r²SCAN predicts that trigonal Mg-Rh-Pt compound Mg$_{6}$Rh$_{2}$Pt (space group P$\bar{3}$m1, #164) ((0001) plane strained biaxially by -1%) has a V/N of 16.4 Å^3/atom.

GGA-PBEsol gives LaPtGaSi (space group Cmcm) a V/N of 20.1 Å^3/atom.

HSE06 predicts that monoclinic iron bismuth fluoride FeBi$_{2}$F$_{8}$ (space group C2/m, #12) ((001) plane strained biaxially by +1.5%) has a V/N of 15.2 Å^3/atom.

rev-vdW-DF2 predicts that trigonal scandium telluride Sc$_{2}$Te (space group P$\bar{3}$m1, #164) has a V/N of 25.7 Å^3/atom.

GGA-PBEsol predicts that trigonal cesium yttrium scandium selenide Cs$_{2}$YScSe$_{4}$ (space group P$\bar{3}$m1, #164) ((11$\bar{2}$0) plane strained biaxially by +3.6%) has a V/N of 31.2 Å^3/atom.

mBEEF gives B2 RhAl (space group Pm-3m) (-1.5% biaxial strain in the (001) plane) a V/N of 12.8 Å^3/atom.

MACE-MPA-0 (machine-learned potential) gives rhombohedral Rb-K-Cd-Bi compound Rb$_{2}$K$_{2}$CdBi$_{2}$ (space group R$\bar{3}$m, #166) a V/N of 50.2 Å^3/atom.

r2SCAN+SOC gives PbPo (space group F-43m) a V/N of 51.3 Å^3/atom. As measured, PbPo (Fm-3m) has a volume of 35.77 Å³/atom (diffraction).

SevenNet-l3i5 (machine-learned potential) gives orthorhombic Ta-Rh-Ga compound TaRhGa (space group Pnma, #62) a V/N of 15.7 Å^3/atom.

vdW-DF-C09 gives tetragonal barium strontium telluride BaSrTe$_{2}$ (space group P4/mmm, #123) a V/N of 39.2 Å^3/atom.

MACE-MPA-0 (machine-learned potential) predicts that orthorhombic Sr-Ca-Bi compound SrCaBi$_{6}$ (space group Amm2, #38) has a V/N of 32.2 Å^3/atom.

HSE06 gives cubic magnesium chloride MgCl$_{2}$ (space group Fm$\bar{3}$m, #225) a V/N of 21.0 Å^3/atom. As measured, MgCl2 (P-3m1) has a volume of 22.68 Å³/atom (diffraction).